Sr₂SnO₄ (space group P2₁/m), pressurized to 4 GPa / PBEsol (remark: without LO-TO splitting) / highest optical phonon frequency at Γ: 714 cm-1
NaIrTe₂ (space group P6₃/mmc) / PBEsol (remark: without LO-TO splitting) / highest optical phonon frequency at Γ: 185 cm-1
KNaZnO₂ (space group C2/c) / SevenNet-0 (machine-learned potential) (remark: without LO-TO splitting) / highest optical phonon frequency at Γ: 504 cm-1
PbZn₂SeTe₂ (space group Cm) / PBEsol (remark: without LO-TO splitting) / highest optical phonon frequency at Γ: 220 cm-1
delta-Pd₂Al₃ (space group P3̄m1) / PBEsol (remark: without LO-TO splitting) / highest optical phonon frequency at Γ: 340 cm-1
Ag₂HgSnS₃Se (space group Cm), under uniaxial strain of -1% in the [010] direction / PET-MAD-S 1.6 (machine-learned potential) (remark: without LO-TO splitting) / highest optical phonon frequency at Γ: 323 cm-1
CsNa5Bi2 (space group P3m1) / PBEsol (remark: without LO-TO splitting) / highest optical phonon frequency at Γ: 192 cm-1
HfZrTiTeSe₅ (space group P1), in the unit cell of HfZrTiTeS₅ / rVV10 (remark: without LO-TO splitting) / highest optical phonon frequency at Γ: 254 cm-1
Pd₇Cd (space group Fm3̄m), under uniaxial strain of -2.4% in the [110] direction / GFN1-xTB (tight binding) (remark: without LO-TO splitting) / highest optical phonon frequency at Γ: 193 cm-1
W₃Ga (space group Pm3̄n) / PET-OMAD-S (machine-learned potential) (remark: without LO-TO splitting) / highest optical phonon frequency at Γ: 242 cm-1
CuF₃ (space group C2/m), (001) biaxial strain, ε = -0.8% / PET-OMat-S+D3(BJ) (machine-learned potential) (remark: without LO-TO splitting) / highest optical phonon frequency at Γ: 493 cm-1
PGaO2S (space group P4mm) / rVV10 (remark: without LO-TO splitting) / highest optical phonon frequency at Γ: 571 cm-1
TiVRu2N2 (space group Imm2) / PET-OMAD-S (machine-learned potential) (remark: without LO-TO splitting) / highest optical phonon frequency at Γ: 625 cm-1
B4 ZnO, under uniaxial strain of -1% in the [112̄0] direction / r²SCAN (remark: without LO-TO splitting) / highest optical phonon frequency at Γ: 547 cm-1; vs experimental value: ZnO (P63mc): highest zone-centre phonon 552 cm⁻¹ (the silent B1 mode, at 10 K, by inelastic neutron scattering, on a single crystal)
Rh2ZnIn (space group P4/mmm), -1% biaxial strain in the (110) plane / r²SCAN (remark: without LO-TO splitting) / highest optical phonon frequency at Γ: 218 cm-1
V₂CO (space group P4/mmm) / PBEsol (remark: not the ground state; without LO-TO splitting) / highest optical phonon frequency at Γ: 556 cm-1